Simulation summary

Task: estimate the HSE06 result for monoclinic Tl2MoO2S2 (C2/c, No. 15) (fixed K2MoO2S2 cell).
Answer: lowest optical-branch frequency at the BZ center (negative for an imaginary mode) 21.26 cm-1

In the lab, CuS (P63/mmc) shows a volume of 16.97 Å³/atom (diffraction).
Task: estimate the PBEsol result for hexagonal copper(II) sulphide (P63mc, No. 186).
Answer: average volume per atom 16.8 Å³/atom